Calculated properties

At the r2SCAN+rVV10 level, the (110) surface of Ho3TlC in Pm-3m shows a surface energy σ of 1.60 J/m^2.
At the DFT (r2SCAN) level, Ti3PdZn2 in No. 47 shows a net magnetization of 0.00 Bohr magnetons per atom.
According to r2SCAN+rVV10, Zn3O(SO4)2 in No. 15 has an atomic volume of 11.9 Å^3/atom. When Zn3O(SO4)2 (P21/m) is measured, the volume is 12.29 Å³/atom (diffraction).
According to hybrid DFT (HSE06), Cu2ZnIn2S5 in No. 8 has a computed bandgap of 1.19 eV.